Sn2Mo2SSe7 (P3m1), +0.8% biaxial strain in the (11-20) plane | rev-vdW-DF2 | volume: 23 Å³/atom
tetragonal CsKHCl (P4mm, no. 99), +1.2% axial strain in the [001] direction | SevenNet-l3i5 (machine-learned potential) | volume: 34 Å³/atom
SnGe (F-43m), at 4 GPa | GFN1-xTB (tight binding) | volume: 27 Å³/atom
cubic Sc6InSnC2 (Fm-3m, no. 225) | MACE-MPA-0 (machine-learned potential) | volume: 19 Å³/atom
wurtzite BP | PBE+D3(BJ) | volume: 11 Å³/atom; vs expt.: BP (F-43m): volume = 11.77 Å³/atom (diffraction)
tetragonal CuIn2 (I4/mmm, no. 139) | PBEsol | volume: 20 Å³/atom
rhombohedral ordered Cd0.5Zn0.5Te (R3m, no. 160), -0.75% biaxial strain parallel to (0001) | MACE-MPA-0 (machine-learned potential) | volume: 33 Å³/atom
rhombohedral TaNbMo3 (R3m, no. 160), +1.2% axial strain in the [1-100] direction | r2SCAN | volume: 17 Å³/atom